NiRu(10-10) surface (R-3m) (4.5 Å film) was studied in r2SCAN, where its workfunction equals 4.7 eV.
The (100) surface of NiZnAl4 (I422) (9.1 Å film) was studied in PBEsol, where its workfunction equals 4.2 eV.
As measured, TiB2 (P6/mmm) has a work function of 4.08 eV (extrapolated to 0 K from linear high-temperature dependence). The (11-20) surface of AlB2-type TiB2 (P6/mmm) (9.1 Å film) was studied in r2SCAN, where its workfunction equals 4.6 eV.
Mo3N4Ta(10-10) surface (P-3m1) (9.9 Å film) was studied in r2SCAN, where its workfunction equals 4.7 eV.
Cd substituting for Bi in a sheet of GeBi2Te4 (under +1% of biaxial strain in its plane, 1 in 8) was studied in PBE (remark: doubtful: the k-mesh, or the interpolation on it, may be too coarse), where its workfunction equals 4.6 eV.
NbO(110) surface (Pm-3m) (7.9 Å film) was studied in PBE, where its workfunction equals 3.3 eV.
Within PBEsol, the (110) surface of FeNiB2 (Amm2) (5.2 Å film) is found to have a workfunction of 5.4 eV.
Experimentally, Au (phase not stated) has a work function of 5.1 eV (measured in UHV). dhcp Au(0001) surface (16.8 Å film) was studied in RPBE, where its workfunction equals 4.9 eV.
Within PBE, CrMo3N4(11-20) surface (P-6m2) (7.0 Å film) (remark: doubtful) is found to have a workfunction of 4.2 eV.
In experiments on CoSi (P213), the work function is 4.87 eV (polycrystal). Within PBEsol, the (001) surface of B20 CoSi (P213) (8.9 Å film) is found to have a workfunction of 4.5 eV.
Within optB86b-vdW, a (001)-oriented slab of Cu (about 11 Å thick) is found to have a workfunction of 4.7 eV.
An isolated sheet of AsFe2I (P4mm) (2 layers) was studied in rev-vdW-DF2 (remark: doubtful), where its workfunction equals 5.3 eV.
Within PBE, the (110) surface of TaTiC2 (P4/mmm) (10.9 Å film) is found to have a workfunction of 3.6 eV.
The (110) surface of B2 RuAl (Pm-3m) (6.3 Å film) was studied in PBE, where its workfunction equals 4.7 eV.
Within vdW-DF-cx, Al2CoNi(001) surface (P2_1) (18.3 Å film) is found to have a workfunction of 4.6 eV.
L12 MnNi3(111) surface (6.2 Å film) was studied in PBE, where its workfunction equals 4.8 eV.
CGeSi4(11-20) surface (P3m1) (5.4 Å film) was studied in PBEsol, where its workfunction equals 4.6 eV.
Within r2SCAN, Mo2W(001) surface (Cmcm) (6.7 Å film) is found to have a workfunction of 4.8 eV.
As measured, C (P63/mmc) has a work function of 4.8 eV (film, 7 layers, Kelvin probe force microscopy in ultra-high vacuum). Within HSE06, a sheet of graphite (C) (P63/mmc) (1 layer) (remark: doubtful) is found to have a workfunction of 4.3 eV.
Measurements on Ag (phase not stated) find a work function of 4.26 eV (relatively uncertain, photoemission). 2H-Ag(11-20) surface (8.6 Å film) was studied in BLYP, where its workfunction equals 4.0 eV.
Experimentally, NiAl (Pm-3m) has a work function of 4.8 eV (single crystal, (110) face). The (11-20) surface of NiAl (R-3m) (8.1 Å film) was studied in PBEsol, where its workfunction equals 4.4 eV.
Within rVV10, NiPtSi2(010) surface (Pmc2_1) (17.6 Å film) is found to have a workfunction of 4.9 eV.
Within PBEsol, CGe3PbSi3(010) surface (Cm) (7.7 Å film) is found to have a workfunction of 3.9 eV.
CrSi2-type Ge2Ta(0001) surface (11.2 Å film) was studied in PBEsol, where its workfunction equals 4.4 eV.